Computed values

| Compound | Space group | Case | Functional | Remark | Result | experiment |
|---|---|---|---|---|---|---|
| Li$_{3}$TaO$_{4}$ (lithium tantalum oxide) | Pmn2$_{1}$, #31 | +1% [001] uniaxial strain, lateral dimensions fixed | r²SCAN | - | calculated smallest direct gap 6.201 eV | unstrained Li3TaO4 (alloy, Fm-3m): smallest direct gap 4.95 eV (diffuse reflectance) |
| Ti$_{3}$MoSi$_{3}$Ge | Pm, #6 | - | DFT-LDA | - | electronic density of states near the Fermi level (within about 0.2 eV) 0.601 states/eV per atom | - |
| CsTlBrF2 | Imm2 | - | PET-MAD-S 1.6 (machine-learned potential) | - | E$_{f}$ -2.09 eV atom⁻¹ | - |
| KLaHfTiO6 | F-43m | - | GGA-PBE | doubtful: it includes the strain energy of another functional's geometry | E$_{f}$ -3.10 eV atom⁻¹ | - |
| Cd3ZnSSe3 | R3m | - | rev-vdW-DF2 | - | bulk elastic modulus 52 GPa | - |
| SiCO4 | P21 | - | PBE+D3 | - | calculated smallest direct gap 5.851 eV | - |
| SrGe$_{2}$SiS$_{5}$ | Cm, #8 | - | PET-OMat-S (machine-learned potential) | without LO-TO splitting | ω$_{max}$(Γ) 400 cm⁻¹ | - |
| InGa$_{5}$N$_{6}$ (indium gallium nitride) | Cm, #8 | - | DFT-LDA | - | V/N 11.8 Å³/atom | - |
| SnSi$_{3}$ (tin silicide) | P3m1, #156 | +1.6% [11$\bar{2}$0] uniaxial strain, lateral dimensions fixed | DFT-LDA | - | mean nearest-neighbor separation 2.413 angstrom; shortest bond length from Si to its first coordination sphere 2.355 angstrom; maximum first-shell Si–neighbour separation r$_{max}$ 2.587 angstrom | - |
| Sn$_{5}$Si (tin silicide) | P$\bar{3}$m1, #164 | - | GGA-PBEsol | - | single-crystal elastic constant C44 21.64 GPa; Poisson's ratio (Voigt–Reuss–Hill average) 0.284; empirically estimated Vickers hardness 3.461 GPa; polycrystalline P-wave velocity 3.771 km s⁻¹; isotropic aggregate V$_{S}$ 2.071 km s⁻¹; Θ$_{D}$ (elastic) 216.1 K | - |
| LiRh$_{2}$As (lithium rhodium arsenide) | Fm$\bar{3}$m, #225 | - | r²SCAN | - | lowest zone-center optical phonon frequency (negative if imaginary) 163.3 cm⁻¹ | - |
| MgCd$_{2}$ZnTe$_{4}$ (magnesium cadmium zinc telluride) | P3m1, #156 | - | MACE-MPA-0+D3(BJ) (machine-learned potential) | - | E$_{f}$ -0.46 eV atom⁻¹ | - |
| CaHfNP | R3m, #160 | - | PET-OMAD-S (machine-learned potential) | - | E$_{f}$ -1.39 eV atom⁻¹ | - |
| Cd$_{2}$ZnTe$_{3}$ (cadmium zinc telluride) | I$\bar{4}$m2, #119 | (001)-plane biaxial strain: -3% | GGA-PBE | - | unit-cell edge length a 4.420 angstrom; c 20.10 angstrom; ρ$_{calc}$ 5.690 g/cm3; mean nearest-neighbor separation 2.749 angstrom; shortest bond length from Zn to its first coordination sphere 2.676 angstrom; maximum first-shell Zn–neighbour separation r$_{max}$ 2.676 angstrom | - |
| wurtzite InSb | - | - | GGA-PBE | - | lowest zone-center optical phonon frequency (negative if imaginary) 24.84 cm⁻¹ | - |
| cubic perovskite BaTiO$_{3}$ | - | (001)-plane biaxial strain: +1.6% | r²SCANh | - | calculated smallest direct gap 2.983 eV | unstrained BaTiO3 (Pm-3m): band gap 3.41 eV (thermal gap from high-temperature equilibrium conductivity (above 600 C), conductivity minimum vs PO2) |
| In8Te3Se3S2 | Pm | +2% biaxial strain in the (001) plane | PBE+D3(BJ) | - | calculated electronic band gap 0.00 eV | - |
| Mo$_{3}$Fe$_{3}$AlGe (molybdenum iron aluminum germanide) | Pm, #6 | - | r²SCAN | - | total magnetic moment per atom 0.89 μ_B/atom | - |
| antiperovskite Ca$_{3}$PbO | - | - | SevenNet-0+D3(BJ) (machine-learned potential) | - | V/N 22.2 Å³/atom | volume 22.77 Å³/atom (diffraction) |
| W2NbReS8 | P3m1 | - | rev-vdW-DF2 | - | total magnetic moment per atom 0.01 μ_B/atom | - |
| zeta′-Ag$_{2}$Ga | - | - | PET-OMat-S (machine-learned potential) | - | E$_{f}$ -0.05 eV atom⁻¹ | - |
| CsCl-type LiAg | - | - | r²SCAN | doubtful | average Fermi velocity 9.479 10⁵ m/s | - |
| NbWO$_{4}$ (niobium tungsten oxide) | Cmmm, #65 | under uniaxial strain of -0.75% in the [100] direction | GGA-PBEsol | - | V/N 11.3 Å³/atom | - |
| Cu2S | Pn-3m | - | GGA-PBE | - | ρ$_{calc}$ 4.333 g/cm3; mean nearest-neighbor separation 2.147 angstrom; unit-cell edge length a 4.959 angstrom; average distance from the Cu site to its 2 nearest neighbors 2.147 angstrom | Cu2S (α, orthorhombic): density 5.8 g/cm³ |
| SrPbSe2 | R-3m | - | DFT-LDA | - | directionally averaged hole effective mass (harmonic mean) 0.283 m_0; G$_{Hill}$ 29.74 GPa; modulus of elasticity (Hill average) 75.35 GPa; single-crystal elastic constant C11 90.12 GPa; single-crystal elastic constant C12 27.21 GPa | - |
| PtPdTe$_{2}$Se$_{2}$ | P3m1, #156 | - | PET-MAD-S 1.6 (machine-learned potential) | without LO-TO splitting | ω$_{max}$(Γ) 207 cm⁻¹ | - |
| CuPt-ordered GaAlAs$_{2}$ | - | - | GGA-PBE | - | E$_{f}$ -0.42 eV atom⁻¹ | - |
| LaCu$_{2}$ intermetallic | P6/mmm, #191 | pressurized to 3 GPa | GGA-PBE | without LO-TO splitting | ω$_{max}$(Γ) 191 cm⁻¹ | - |
| NiS (nickel sulfide) | Fm$\bar{3}$m, #225 | (001)-plane biaxial strain: -1% | GGA-PBEsol | - | calculated electronic band gap 0.00 eV | unstrained NiS (hexagonal NiAs-type, low-temperature phase, P63/mmc): band gap 0.15 eV (single crystal, optical reflectivity) |
| MnPtFe$_{6}$ intermetallic | P4/mmm, #123 | - | MACE-MPA-0 (machine-learned potential) | without LO-TO splitting | ω$_{max}$(Γ) 211 cm⁻¹ | - |
| Ag$_{4}$CrF$_{7}$ (silver chromium fluoride) | F$\bar{4}$3m, #216 | - | r²SCAN | - | largest local magnetic moment (spin contribution) 2.880 Bohr magnetons | - |
| Ge$_{7}$Si | Cmm2, #35 | (001)-plane biaxial strain: -1% | Tersoff (force field) | - | elastic strain energy 2.478 meV atom⁻¹; mean in-plane stress σ$_{∥}$ (positive = tensile) -1.829 GPa | - |